compound  space group  system  functional  remark  result  measured
chalcopyrite copper indium ditelluride  -  biaxial ε∥ = -2%, (001) plane  r2SCAN0  -  theoretical Eg^dir 1.825 eV  unstrained CuInTe2 (I-42d): band gap = 0.97 eV (single crystal, 293 K, absorption edge from transmission and reflection)
Fe₃PbTe₂  #194  same cell size and shape as Fe₃GeTe₂  rVV10  -  mean NN distance 2.576 Å; average of the 3 shortest interatomic distances from the Pb site 2.349 Å  -
Zn2SiO4  I-42d  -  HSE06@PBE  -  theoretical energy gap 4.69 eV  Zn2SiO4 (willemite, R-3): band gap = 5.4 eV
Ca3Sc3Ge2TaO14  P321  -  TPSS  doubtful: it includes the strain energy of another functional's geometry  formation enthalpy -2.88 eV per atom  -
niobium(IV) oxide  #61  -  r2SCAN meta-GGA  -  theoretical density 6.418 g cm⁻³; mean NN distance 2.055 Å; cell length a 4.984 Å; length of lattice vector b 5.289 Å; unit-cell edge length c 9.808 Å; d_min(Nb–any atom) 2.028 Å  NbO2 (I41/a): density = 5.9 g/cm³ (X-ray)
CrVO4-type PVO4  Cmcm  spins up-down-up-down  HSE03  -  maximum atom-resolved spin moment 1.867 μB  PVO4 (Cmcm): ordered moment = 0.8 μB (for V, at 2 K, by neutron diffraction, on a powder)
KRbMnF₅  #47  -  HSE06 hybrid DFT  -  cell length a 4.148 Å; length of lattice vector b 5.861 Å; unit-cell edge length c 6.150 Å; theoretical density 3.049 g cm⁻³; mean NN distance 2.168 Å  -
In₃VO₄  #44  -  GGA-PBEsol  -  effective mass of electrons 0.57 m0  -
WC-type zirconium monotelluride  -  under uniaxial strain of +1.5% in the [11̄00] direction  r2SCAN meta-GGA  -  cell length a 3.847 Å; unit-cell edge length c 3.850 Å; theoretical density 7.436 g cm⁻³; mean NN distance 2.928 Å; minimum first-shell distance around Te 2.928 Å; distance from tellurium to the furthest atom in its first coordination sphere 2.937 Å  unstrained ZrTe (P-6m2): a = 3.763, c = 3.862 Å (diffraction)
C9H5N  P-1  -  r2SCAN+D4  -  cell volume per atom 11.0 Å3/atom  volume = 11.57 Å³/atom (173 K, diffraction)
tellurium(VI) oxide  #167  uniaxial strain ∥ [0001]: -2.4%, transverse dimensions constant  HSE06 hybrid DFT  -  mean NN distance 1.896 Å; minimum first-shell distance around Te 1.896 Å; distance from tellurium to the furthest atom in its first coordination sphere 1.896 Å  -
Rh6AgCu  C2/m  -  HSE06 hybrid DFT  -  formation enthalpy 0.14 eV per atom  -
Cs₂HfI₃Cl₃  #42  -  r2SCAN meta-GGA  doubtful: two programs disagree under PBEsol  cell volume per atom 40.0 Å3/atom  -
Sc3HfCo4  Pmmm  +1.5% biaxial strain in the (001) plane  PBEsol+DMFT  -  theoretical energy gap 0.00 eV  -
Ga2AlAs3  Cm  -  WC  doubtful: it includes the strain energy of another functional's geometry  relative energy taking the Cmc21 atomic ordering with 33% unlike-species pairs as zero 0.617 meV per atom  -
Hf₄Ga₂S  #12  -  r2SCAN meta-GGA  -  density of electronic states g(E) within roughly 0.2 eV on either side of the Fermi level 0.555 states/eV per atom  -
Ru₆Co₆CuNi₃  #42  -  BEEF-vdW  -  density of electronic states g(E) within roughly 0.4 eV on either side of the Fermi level 1.276 states/eV per atom; spin polarization P close to the Fermi level -13.54 %; maximum atom-resolved spin moment 1.644 μB  -
germanium antimonide  #53  -  HSE06 hybrid DFT  -  formation enthalpy 0.31 eV per atom  -
tungsten disulphide  #187  under 1.5 GPa pressure  rev-vdW-DF2  -  cell volume per atom 19.0 Å3/atom  WS2 (R3m) at ambient pressure: volume = 17.74 Å³/atom (diffraction)
Co₃Ga  #221  biaxial ε∥ = +1%, (001) plane  WC  -  density of electronic states g(E) within roughly 0.2 eV on either side of the Fermi level 1.605 states/eV per atom; average electron speed at the Fermi level 1.479 10⁵ m/s; spin polarization P close to the Fermi level -82.31 %; maximum atom-resolved spin moment 1.400 μB; magnetocrystalline anisotropy energy (positive for an easy axis) 0.000 meV per atom; magnetocrystalline anisotropy energy per unit volume (positive values favor an easy axis) -0.006 MJ/m³  -
MgHgCdSe₃  #156  same cell size and shape as MgHgCdS₃  r2SCAN meta-GGA  -  theoretical energy gap 0.93 eV  -
Ag₄Au₅Zn  #10  -  r2SCAN meta-GGA  -  formation enthalpy -0.11 eV per atom  -
In₄GaScP₆  #25  -  r2SCAN meta-GGA  -  theoretical density 4.230 g cm⁻³; mean NN distance 2.492 Å; cell length a 4.117 Å; length of lattice vector b 12.43 Å; unit-cell edge length c 5.828 Å; average of the 4 shortest interatomic distances from the P site 2.529 Å  -
HfMo₂Mn  #216  -  PET-OMat-S (machine-learned potential)  -  longitudinal sound velocity vl (polycrystalline) 4.998 km s⁻¹; transverse elastic wave velocity in the polycrystal 2.460 km s⁻¹; Debye temperature from elastic wave velocities 329.2 K  -